Calculated properties

Cd2ZnSe3 (space group Cmc21), (110) surface, 4.1 Å film by GAM => ionization potential 5.8 eV
Lu2MoO6 (space group I-42m), (101) surface, film 11.6 angstroms in thickness by HSE06 => ionization potential 7.5 eV
Cu2SnS3 (space group Cmc21), (100) surface, film 17.0 angstroms in thickness by AM05 => ionization potential 4.9 eV [experimental value: Cu2SnS3 (Cc): ionisation energy = 5.18 eV (powder, photoemission yield spectroscopy)]
GaAl4P2As3 (space group I-4m2), (100) surface, film 5.9 angstroms in thickness by HSE06 => ionization potential 5.9 eV
SbTeBr (space group P3m1), nanosheet, 2 ML by HSE06+D3(BJ) (remark: doubtful) => ionization potential 6.7 eV
YNbO4 (space group P2/c), (010) surface, film 16.2 angstroms in thickness by HSE06 => ionization potential 8.1 eV
CaO (space group P63/mmc), (11-20) surface, film 9.9 angstroms in thickness by LDA => ionization potential 4.2 eV
InGaSe3 (space group P21/m), nanosheet, 4 ML by rVV10 => ionization potential 6.0 eV
BiGaO3 (space group Pcca), (001) surface, film 19.8 angstroms in thickness by HSE06 => ionization potential 5.4 eV
Mg3BN3 (space group P4/mmm), (110) surface, film 10.9 angstroms in thickness by mTASK => ionization potential 3.1 eV
VN (space group I41md), (110) surface, film 4.7 angstroms in thickness by r2SCAN+rVV10 => ionization potential 3.4 eV
InSbSe, sheet by SG4 (remark: doubtful) => ionization potential 5.1 eV
Mg2HgZn2Te5 (space group Imm2), (100) surface, film 6.7 angstroms in thickness by HSE06 => ionization potential 5.8 eV
In4Se3S, neutral In monovacancy (V_In) (site 8 of 8) in a sheet, 32 atoms per supercell by r2SCAN (remark: doubtful) => ionization potential 5.9 eV
ScPS4, Ti-on-Sc substitution (Ti_Sc) in a sheet, substitution level 1/6 by r2SCAN+rVV10 => ionization potential 5.6 eV
VSn2PtS8 (space group Cm), sheet, 1 layer by rVV10 (remark: doubtful) => ionization potential 6.0 eV
BSe, sheet by LAK => ionization potential 6.0 eV
Pt3SeS5, sheet by PBEsol (remark: doubtful) => ionization potential 6.0 eV
MgZnO2 (space group Pna21), (100) surface, film 8.5 angstroms in thickness by PBEsol+D3 => ionization potential 5.5 eV
BeZnS2, (11-20) surface slab, film thickness ~7 Å, {110}-oriented with respect to the parent cubic axes by PBEsol+D3(BJ) => ionization potential 6.3 eV
InGa2As2Sb (space group Cm), (010) surface, film 10.5 angstroms in thickness by PBEsol => ionization potential 4.8 eV
Fr2TlAlF6 (space group Fm-3m), (110) surface, film 12.9 angstroms in thickness by PBEsol => ionization potential 6.7 eV
Sc4GaN5 (space group Immm), (010) surface, film 6.7 angstroms in thickness by HSE06 => ionization potential 4.3 eV
Na5InO4 (space group Pmmn), (010) surface, film 3.8 angstroms in thickness by r2SCAN+D4 => ionization potential 3.6 eV